Calculated properties

When HfGa₂MgO₆ (space group R3) (+2.4% [112̄0] uniaxial strain, lateral dimensions fixed) is calculated with HSE06, the calculated lowest direct bandgap is 5.211 eV.

We ran HSE06 on Cu₂CaSiS₄ (space group I4̄2m) (uniaxial strain ε = +0.8% along [100]) and found that its calculated lowest direct bandgap is 3.285 eV, its strain energy is 0.187 meV per atom and its uniaxial stress σ (positive in tension) is 0.380 GPa.

When ScIn₂YN₄ (space group Pm) is calculated with HSE06, the calculated lowest direct bandgap is 2.104 eV.

We ran r2SCANh on ZnMgLi₂H₆ (space group R3) (at 12 GPa) and found that its calculated lowest direct bandgap is 4.664 eV.

We ran revTPSS on LaTeI (space group P4/nmm) and found that its calculated lowest direct bandgap is 0.665 eV.

When Al₄GeO₈ (space group C2/m) (uniaxial strain ε = +2% along [100]) is calculated with TASK, the calculated lowest direct bandgap is 6.133 eV.

When ZnSnAs2 (space group P-4m2) is calculated with HSEsol, the calculated lowest direct bandgap is 0.407 eV. In the lab, ZnSnAs2 (chalcopyrite, I-42d) shows a band gap of 0.73 eV (at Γ).

We ran SOGGA11-X on HfS₃ (space group P2₁/m) and found that its calculated lowest direct bandgap is 3.733 eV. As measured, HfS3 (monoclinic ZrSe3-type, P21/m) has a smallest direct gap of 2.3 eV (nanostructure, UV-vis-NIR absorption).

When Li2CaO2 (space group P-3m1) is calculated with MS2, the calculated lowest direct bandgap is 5.302 eV.

We ran HLE17 on Ta2O5 (space group Cmmm) (at 6 GPa) and found that its calculated lowest direct bandgap is 2.889 eV. As measured, Ta2O5 (Amm2) at ambient pressure has a band gap of 4.0 eV (powder, diffuse reflectance).

We ran GLLB-SC on ordered Mg₀.₇₅Hg₀.₂₅S (space group Cmmm) (shear strain of +1.8% between the [100] and [010] directions) and found that its calculated lowest direct bandgap is 1.145 eV.

We ran PBE0 on Sr₂SiGeO₆ (space group P2₁) (lattice parameters set to Ba₂SiGeO₆ values) and found that its calculated lowest direct bandgap is 6.112 eV.